Calculated properties

PET-OMat-S (machine-learned potential) run on orthorhombic Mn2Fe4CoNi5 (Pmm2, No. 25) finished: bulk modulus = 127 GPa
PET-OMAD-S (machine-learned potential) run on orthorhombic CaMg5Ga2 (Immm, No. 71) finished: bulk modulus = 39 GPa
HSE06 run on rhombohedral SrZrO3 (R-3, No. 148) finished: bulk modulus = 125 GPa [measured: SrZrO3 (Pnma): bulk modulus 157 GPa (powder, quoted from McKnight et al. and Knight and Bull)]
PBEsol run on cubic CrCu3 (Pm-3m, No. 221), constrained to the CrIr3 lattice finished: bulk modulus = 86 GPa
rVV10 run on C5H5NTe3 (P-1) finished: bulk modulus = 13 GPa
HSE12s run on Pd3Se4 (Fd-3m) finished: bulk modulus = 98 GPa
HSE06 run on Co2P (Fm-3m) finished: bulk modulus = 258 GPa
SevenNet-l3i5 (machine-learned potential) run on tetragonal PbAgTeF (P4/nmm, No. 129) finished: bulk modulus = 42 GPa
PET-OMat-S (machine-learned potential) run on Cs2MgSi (Cmcm) finished: bulk modulus = 10 GPa
MACE-MPA-0 (machine-learned potential) run on trigonal Sr2In6Cd (P-3m1, No. 164) finished: bulk modulus = 32 GPa
r2SCAN run on cubic TiP (Fm-3m, No. 225) finished: bulk modulus = 143 GPa
r2SCAN run on orthorhombic Sr4AuAg3 (Pmm2, No. 25) finished: bulk modulus = 33 GPa
PET-MAD-S 1.6 (machine-learned potential) run on tetragonal BiSbO4 (I41/amd, No. 141), constrained to the BiVO4 lattice finished: bulk modulus = 194 GPa
PBEsol run on CuGePS (R3m) finished: bulk modulus = 88 GPa
WC run on monoclinic AuBi3O6 (P2/m, No. 10) finished: bulk modulus = 98 GPa
PBEsol run on rhombohedral MgAl2PbO6 (R3, No. 146), constrained to the MgAl2GeO6 lattice finished: bulk modulus = 265 GPa